Simulation summary

We ran r²SCAN on a neutral Fr monovacancy (V_{Fr}) (next to 1 Au and 5 Cl) in orthorhombic Fr4AuCl3 (#65) (supercell size: 32 atoms) and found that its net spin magnetization integrated over the cell is 1 μ_B and its largest on-site spin moment is 0.269 μ_B. We ran r2SCAN+rVV10 on In substituting for Si (4-fold site) in Zr2NiSi2 (C2/m) (1 in 12) and found that its ΔE_sub is 1.90 eV. We ran r2SCAN+D3(BJ) on monoclinic Hf2TaSn2Se10 (#12) and found that its mean density of states in a window of roughly ±0.4 eV centred on E_F is 0.174 states/eV per atom. We ran r²SCAN on Si-site In (In_{Si}) in orthorhombic HfWSi (#62) (1 of 8 replaced) and found that its ΔE_sub is 2.61 eV. When tetragonal MoFe4 (#87) is calculated with GGA-PBEsol, the cell volume per atom is 11.8 Å³/atom. When the (11-20) surface of SrCaAu2Zn2 (P-3m1) (4.5 Å film) is calculated with HSE12s, the work function is 3.07 eV. When a rhombohedral MgCd4Se2Te3(11-20) slab (#160) (film thickness 8.9 Å) is calculated with HSE, the avg. NN distance r_NN is 2.688 Å, the z_max − z_min of the slab's atomic positions is 7.540 Å and the smallest interatomic separation is 2.593 Å. When a monoclinic Fr2Tl3I5(010) slab (#12) (film thickness 7.6 Å) is calculated with GGA-PBEsol, the VBM depth below vacuum is 4.68 eV. We ran r2SCAN+rVV10 on a neutral Fe monovacancy (V_{Fe}) in tetragonal FeIn2S4 (#121) (supercell size: 35 atoms) and found that its net spin magnetization integrated over the cell is 18 μ_B and its largest on-site spin moment is 3.587 μ_B. We ran r2SCAN+SOC on C-site Cl (Cl_{C}) (site 1 of 4) in trigonal Hf5ZrC4N2 (#156) (1 of 16 replaced) and found that its mean density of states in a window of roughly ±0.4 eV centred on E_F is 0.185 states/eV per atom. When Se substituting for Sb (next to 3 Al and 1 Ga) in Ga5Al3Sb8 (Cmm2) (1 in 16) is calculated with HSE, the computed largest energy gap near the Fermi level is 0.764 eV and the computed HOMO-LUMO energy gap ΔE_HL is 0.000 eV. When EuF3 (Pnma) is calculated with PET-OMat-S (machine-learned potential), the cell volume per atom is 13.7 Å³/atom. Experimentally, EuF3 (Pnma) has a volume of 12.74 Å³/atom (diffraction).